Calculated properties

LaN (Fm-3m, No. 225) / PET-OMat-S+D3(BJ) (machine-learned potential) / volume per atom: 18.2 A^3/atom [observed: volume = 18.62 Å³/atom (diffraction)]